Calculated properties

crystal	space group	case	experiment	method	remark	energy of formation [eV per atom]
RhCu3 intermetallic	I4/mmm, #139	-	-	PBEsol	-	0.1
Heusler MnCo2Si	-	-	formation enthalpy -169 kJ/mol (at 298 K, by direct synthesis calorimetry)	HSE06	doubtful: it includes the strain energy of another functional's geometry	-0.4
In2Al2PNSb2	Pmm2, #25	m/n superlattice, m = 1, n = 1	-	r2SCAN	-	-0.1
BaCaO4 (barium calcium oxide)	Cmmm, #65	m/n superlattice, m = 1, n = 1	-	HSE06	-	-1.8